DFT results

rock-salt HfN (Fm-3m) by PBE => mean atomic volume 11.7 Å³/atom; vs measured: volume 11.53 Å³/atom (diffraction)
PbSnO3 (Cmcm, #63) by PET-OMat-S (machine-learned potential) => mean atomic volume 14.7 Å³/atom; vs measured: PbSnO3 (Fd-3m): volume 15.39 Å³/atom (diffraction)
PtCu4 (Immm, #71) by MACE-MPA-0 (machine-learned potential) => mean atomic volume 12.8 Å³/atom
Li4NH (I4_1/a, #88) by LDA => mean atomic volume 9.0 Å³/atom; vs measured: volume 9.79 Å³/atom (293 K, diffraction)
ordered AlSb0.5As0.5 (P-4m2, #115) by PBE => mean atomic volume 26.7 Å³/atom
SnGe2Sb6S3Te9 (Cm) by rVV10 => mean atomic volume 31.2 Å³/atom
Sc3AlO6 (R3, #146) by MACE-MPA-0 (machine-learned potential) => mean atomic volume 11.1 Å³/atom
ZrGaH3 (Cmcm, #63) by SevenNet-0 (machine-learned potential) => mean atomic volume 10.2 Å³/atom